{"formula": "orthorhombic CsKCa₂Sb₂", "sg": "Pmmm", "xc": "LDA", "ΔEf [eV/atom]": -0.6}
{"formula": "rhombohedral Gd₄Ir₉Si₅", "sg": "R-3m", "xc": "PBE+U", "ΔEf [eV/atom]": -0.9}
{"formula": "monoclinic HfW₂TaSi₄", "sg": "Pm", "xc": "rVV10", "remark": "doubtful: it includes the strain energy of another functional's geometry", "ΔEf [eV/atom]": -0.2}
{"formula": "rhombohedral ordered Ge₀.₁Si₀.₉", "sg": "R3m", "xc": "GGA-PBEsol", "ΔEf [eV/atom]": 0.0}
{"formula": "cubic ordered Mo₀.₆₂₅W₀.₃₇₅", "sg": "Im-3m", "xc": "PET-OMat-S (machine-learned potential)", "ΔEf [eV/atom]": 0.0}
{"formula": "tetragonal Sr₂HfTiO₆", "sg": "P4/mmm", "xc": "LDA", "remark": "doubtful: it includes the strain energy of another functional's geometry", "ΔEf [eV/atom]": -3.6}
{"formula": "orthorhombic Ga₂Al₃Sb₄As", "sg": "Imm2", "xc": "GGA-PBEsol", "ΔEf [eV/atom]": -0.2}
{"formula": "rhombohedral PdAl", "sg": "R-3m", "lab value": "PdAl (phase not stated): formation enthalpy = -185 kJ/mol, or -0.958 eV/atom", "xc": "GGA-PBEsol", "ΔEf [eV/atom]": -0.7}
{"formula": "trigonal TaWMo₂Te₈", "sg": "P3m1", "xc": "vdW-DF2", "remark": "doubtful: it includes the strain energy of another functional's geometry", "ΔEf [eV/atom]": 0.1}
{"formula": "CdCr2Te4", "sg": "Fd-3m", "xc": "LDA", "remark": "doubtful: it includes the strain energy of another functional's geometry", "ΔEf [eV/atom]": -0.1}
{"formula": "orthorhombic Nb₂WZrSe₈", "sg": "Imm2", "xc": "PBE+D3(BJ)", "ΔEf [eV/atom]": -0.8}
{"formula": "KLiNb2O6", "sg": "R3", "xc": "GGA-PBE", "ΔEf [eV/atom]": -2.6}
{"formula": "monoclinic W₆C₅", "sg": "C2/m", "xc": "PET-OMat-S (machine-learned potential)", "ΔEf [eV/atom]": 0.1}
{"formula": "tetragonal LaMnPb₂", "sg": "I4/mmm", "xc": "PET-OMat-S (machine-learned potential)", "remark": "not the ground state", "ΔEf [eV/atom]": -0.2}
{"formula": "trigonal Sn₄S₂Se₃Te₃", "sg": "P3m1", "xc": "r2SCAN+D3(BJ)", "ΔEf [eV/atom]": -0.3}
{"formula": "tetragonal TaIrCo₂", "sg": "P4/mmm", "xc": "r2SCAN+rVV10", "ΔEf [eV/atom]": -0.3}
{"formula": "HfNbSi2O8", "sg": "I-4", "xc": "SevenNet-0 (machine-learned potential)", "ΔEf [eV/atom]": -2.8}
{"formula": "orthorhombic PbTiO₃", "sg": "Amm2", "lab value": "PbTiO3 (macedonite, P4mm): formation enthalpy = -1198.7 kJ/mol, or -2.4847 eV/atom (298.15 K)", "xc": "LDA", "ΔEf [eV/atom]": -2.8}
{"formula": "cubic BaTiO3", "sg": "Pm-3m", "case": "started as Pm-3m", "lab value": "BaTiO3 (P4mm): formation enthalpy = -1660 kJ/mol (298 K, Barin's thermochemical tables)", "xc": "GGA-PBEsol", "ΔEf [eV/atom]": -3.2}
{"formula": "tetragonal Bi₂O₃", "sg": "P-42₁c", "lab value": "Bi2O3 (monoclinic, P21/c): formation enthalpy = -574 kJ/mol, or -1.19 eV/atom (298 K)", "xc": "MACE-MPA-0 (machine-learned potential)", "ΔEf [eV/atom]": -1.4}
{"formula": "rhombohedral YLuO₃", "sg": "R-3c", "xc": "MACE-MPA-0 (machine-learned potential)", "ΔEf [eV/atom]": -3.6}
{"formula": "TaSi3C2Ge2", "sg": "Pm", "xc": "r²SCAN", "ΔEf [eV/atom]": 0.3}
{"formula": "Pb2TiSnO6", "sg": "Pmm2", "xc": "r²SCAN", "remark": "doubtful: it includes the strain energy of another functional's geometry", "ΔEf [eV/atom]": -2.1}
{"formula": "monoclinic TaSnTe₄", "sg": "P2/m", "xc": "PET-OMat-S (machine-learned potential)", "remark": "doubtful: it includes the strain energy of another functional's geometry", "ΔEf [eV/atom]": -0.2}